PET-OMat-S (machine-learned potential) gives Al1 Ga3 In1 P5 (space group R3m) (+0.75% biaxial strain parallel to (0001)) an energy relative to the unstrained structure of 1.227 meV/atom and a half-trace of the in-plane stress tensor (compression negative) of 1.180 GPa.
As measured, CoPt (P4/mmm) has an ordered moment of 1.7 μB (for Co, on a powder). DFT-PBEsol gives fct CoPt (magnetic ordering: ferromagnetic) a N(E) within ~0.4 eV of EF of 1.170 states/eV per atom, a spin polarisation near the Fermi level of -55.37 % and a max. atomic spin moment ms of 1.855 μ_B.
DFT-HSE06 gives B1 In1 P1 Sb1 (space group P3m1) a calculated bandgap of 0.00 eV.
PET-OMat-S (machine-learned potential) predicts that Fe3CoNi8 (space group Pmmm) (remark: without LO-TO splitting) has a top zone-centre optical mode of 279 cm⁻¹.
r2SCAN+D3(BJ) predicts that GaSb (gallium antimonide) (space group I-4m2) has a N(E) within ~0.2 eV of EF of 0.346 states/eV per atom and a ⟨vF⟩ of 13.05 10⁵ m/s.
SevenNet-l3i5 (machine-learned potential) predicts that C5 Ta4 V1 (space group R-3m) (remark: without LO-TO splitting) has a top zone-centre optical mode of 655 cm⁻¹.
DFT-r2SCAN predicts that O6 Sn2 Ti1 Zr1 (space group Pmm2) has a lattice parameter a of 3.958 angstrom, a unit-cell edge length b of 7.847 angstrom, a c of 4.441 angstrom, a density ρ of 5.688 g/cm^3, a nearest-neighbor distance averaged over all atoms of 1.997 angstrom and a minimum nearest-neighbour distance for Sn of 2.338 angstrom.
r2SCAN+rVV10 predicts that V2S3Se (space group P-6m2) (+1.5% biaxial strain in the (0001) plane) has a calculated bandgap of 0.00 eV.
HSE06@PBE predicts that Ga2 Hg1 O6 Pb2 (space group R-3m) has a calculated bandgap of 2.94 eV.
MACE-MPA-0 (machine-learned potential) gives In5As3Sb2 (space group I-4m2) a stiffness matrix element C44 of 27.03 GPa, a Poisson's ratio (Hill) of 0.324, an empirical Vickers hardness estimate of 2.795 GPa, a speed of sound (longitudinal, polycrystalline) of 3.636 km s⁻¹, a vt (polycrystal) of 1.856 km s⁻¹ and a θD from elastic constants of 194.6 K.
DFT-PBEsol gives ordered Hf0.75Ti0.25O2 (space group Pmm2) a V/N of 10.7 Å^3/atom.
PBE+D3 gives ordered In0.5Ga0.5S (space group R3m) a V/N of 24.2 Å^3/atom.
As measured, Mg (P63/mmc) has a C44 of 16.8 GPa (hcp, single crystal, 298 K), a Poisson's ratio of 0.291 (A3, 298 K), a longitudinal speed of sound of 5.77 km/s (drawn, annealed), a transverse speed of sound of 3.05 km/s (polycrystal, 295 K) and a Debye temperature of 403 K (calorimetric). MACE-MPA-0 (machine-learned potential) predicts that hcp Mg (space group P63/mmc) has a stiffness matrix element C44 of 18.24 GPa, a Poisson's ratio (Hill) of 0.289, a speed of sound (longitudinal, polycrystalline) of 5.979 km s⁻¹, a vt (polycrystal) of 3.256 km s⁻¹ and a θD from elastic constants of 381.6 K.
DFT-r2SCAN gives O9 Pb2 Sr1 Ti3 (space group Amm2) (constrained to the Ba2SrTi3O9 lattice) a harmonic average of the effective mass of holes over crystal directions of 0.766 m₀.
SevenNet-l3i5 (machine-learned potential) gives N6 Ta5 W1 (space group P-31m) a ΔEf of -0.82 eV atom⁻¹.
PET-OMAD-S+D3(BJ) (machine-learned potential) predicts that Al1 N6 Sc5 (space group C2/m) (uniaxially strained by +2.25% along [100], zero transverse strain) has an energy relative to the unstrained structure of 7.141 meV/atom and a uniaxial tensile stress (negative in compression) of 9.631 GPa.
DFT-PBEsol gives CdCrMnO4 (space group C2/c) a harmonic average of the effective mass of holes over crystal directions of 2.118 m₀ and a max. atomic spin moment ms of 3.535 μ_B.
DFT-PBE predicts that a nanosheet of Pt3 S2 Se6 Sn1 (uniaxially strained by +1.6% along a shortest lattice vector) has a lattice parameter a of 3.788 angstrom, a unit-cell edge length b of 12.83 angstrom, a nearest-neighbor distance averaged over all atoms of 2.492 angstrom, a z_max − z_min of the atomic positions of 3.092 angstrom, a shortest Se nearest-neighbour distance of 2.524 angstrom and a largest Se–ligand distance in the first coordination shell of 2.731 angstrom.
PET-MAD-S 1.6 (machine-learned potential) predicts that Ba2 O6 Sn1 Zr1 (space group P4/mmm) (uniaxial strain ε = +1.5% along [001]) has an energy relative to the unstrained structure of 2.647 meV/atom and a uniaxial tensile stress (negative in compression) of 3.842 GPa.
As measured, unstrained BaTiO3 (Pm-3m) has a volume of 13.14 Å³/atom (298 K, diffraction). DFT-PBE gives cubic barium titanate (space group Pm-3m) (-1.5% biaxial strain parallel to (110)) a V/N of 12.7 Å^3/atom.
When Pd (Fm-3m) is measured, the plasma energy is 6.5 eV (crystalline, Drude range up to 0.16 eV, damping 0.16 eV, optical). AM05 gives Pd (palladium) a N(E) within ~0.2 eV of EF of 2.286 states/eV per atom, a ⟨vF⟩ of 2.665 10⁵ m/s, a direction-averaged Drude plasma frequency of 6.948 eV and a ⟨ρλ⟩ (orientational average) of 4.375 10⁻¹⁶ Ω m².
When MoP (P-6m2) is measured, the highest zone-centre phonon is 409 cm⁻¹ (single crystal, Raman at room temperature). DFT-PBEsol predicts that hexagonal molybdenum phosphide (remark: without LO-TO splitting) has a top zone-centre optical mode of 412 cm⁻¹.
In experiments on Zr (P63/mmc) at ambient pressure, the volume is 23.28 Å³/atom (diffraction). PET-OMAD-S (machine-learned potential) gives hexagonal close-packed zirconium (P = 8 GPa) a V/N of 20.7 Å^3/atom.
DFT-r2SCAN gives B2 TmCd a N(E) within ~0.2 eV of EF of 3.908 states/eV per atom, a ⟨vF⟩ of 1.025 10⁵ m/s, a spin polarisation near the Fermi level of -86.46 % and a max. atomic spin moment ms of 1.465 μ_B.